DFT results

Q: What does PBEsol give for PtCu3 in Pm-3m (remark: doubtful)?
A: The total density of states (TDOS) at E_F is 0.434 states/eV per atom and the mean Fermi speed is 6.037 10⁵ m/s.

Q: What does PBE give for Al4C2Si in R3m?
A: The total density of states (TDOS) at E_F is 0.482 states/eV per atom.

Task: estimate the LDA result for AgNa2N in P4/mmm.
Answer: total density of states (TDOS) at E_F 0.252 states/eV per atom and mean Fermi speed 2.361 10⁵ m/s

Task: estimate the PBEsol result for B1 niobium carbide.
Answer: total density of states (TDOS) at E_F 0.365 states/eV per atom and mean Fermi speed 8.177 10⁵ m/s

Q: What does r2SCAN give for ThCr2Si2-type BaCo2As2?
A: The total density of states (TDOS) at E_F is 0.549 states/eV per atom, the spin polarization near the Fermi level is 36.24 % and the largest atomic spin magnetic moment is 0.660 μ_B.

Q: What does PBEsol give for As3 Be2 P1 Pb2 in R3m?
A: The total density of states (TDOS) at E_F is 0.122 states/eV per atom.

Task: estimate the PBEsol result for C1 N1 Ti1 W1 in P-3m1.
Answer: total density of states (TDOS) at E_F 0.709 states/eV per atom

Q: What does rev-vdW-DF2 give for Mo1 Se4 Zr1 in P-6m2 (at 6 gigapascals)?
A: The total density of states (TDOS) at E_F is 0.284 states/eV per atom.

Task: estimate the r²SCAN+rVV10 result for PbRu2SnO6 in P4/mmm (remark: doubtful).
Answer: total density of states (TDOS) at E_F 0.305 states/eV per atom and largest atomic spin magnetic moment 1.033 μ_B

Task: estimate the PBEsol result for Fe1 Mn1 Pt6 in P4/mmm (+1% (100) biaxial strain) (remark: doubtful).
Answer: total density of states (TDOS) at E_F 0.771 states/eV per atom and spin polarization near the Fermi level -0.02 %

Task: estimate the SCAN result for C2 Si1 W1 in P-4m2.
Answer: total density of states (TDOS) at E_F 0.686 states/eV per atom and mean Fermi speed 4.089 10⁵ m/s

Task: estimate the PBE result for zinc-blende SnGe (at 6 gigapascals).
Answer: total density of states (TDOS) at E_F 0.010 states/eV per atom

Task: estimate the WC result for Hg3S2Se in P-3m1 (remark: doubtful).
Answer: total density of states (TDOS) at E_F 0.450 states/eV per atom

Task: estimate the r2SCAN result for cubic SRO.
Answer: total density of states (TDOS) at E_F 0.224 states/eV per atom, spin polarization near the Fermi level -65.75 % and largest atomic spin magnetic moment 1.165 μ_B
In the lab, SrRuO3 (Pnma) shows an ordered moment of 1.4 μB (for Ru, neutron powder diffraction).

Task: estimate the PBEsol result for YAl2Si2 in P-3m1 (at 4 GPa).
Answer: total density of states (TDOS) at E_F 0.319 states/eV per atom

Q: What does rVV10 give for Ga1 Ge2 In1 Te5 in P3m1 (at 3 gigapascals)?
A: The total density of states (TDOS) at E_F is 0.381 states/eV per atom.

Task: estimate the PBEsol result for AuAg2In in P3m1 (+2.4% biaxial strain in the (11-20) plane).
Answer: total density of states (TDOS) at E_F 0.280 states/eV per atom

Task: estimate the LDA result for MnPdPtNi in Pmmm (at 4 GPa).
Answer: total density of states (TDOS) at E_F 1.002 states/eV per atom, mean Fermi speed 2.994 10⁵ m/s, spin polarization near the Fermi level 4.15 % and largest atomic spin magnetic moment 3.450 μ_B

Q: What does PBEsol+D3 give for Cd1 In1 in P-6m2?
A: The total density of states (TDOS) at E_F is 0.479 states/eV per atom and the mean Fermi speed is 12.35 10⁵ m/s.

Task: estimate the PBE result for VO2 in P3121.
Answer: total density of states (TDOS) at E_F 0.359 states/eV per atom and spin polarization near the Fermi level 96.86 %

Task: estimate the LDA result for Fe1 Hf1 Se1 in F-43m (uniaxial [111] strain of -1.2%).
Answer: total density of states (TDOS) at E_F 0.101 states/eV per atom

Task: estimate the PBEsol result for Ni1 Pd1 Sn2 in Pmn2_1.
Answer: total density of states (TDOS) at E_F 0.258 states/eV per atom

Task: estimate the r2SCAN result for CoB in Cmcm.
Answer: total density of states (TDOS) at E_F 0.312 states/eV per atom and mean Fermi speed 3.362 10⁵ m/s

Task: estimate the PBE result for Ag1 H3 Zn1 in Pm-3m.
Answer: total density of states (TDOS) at E_F 0.135 states/eV per atom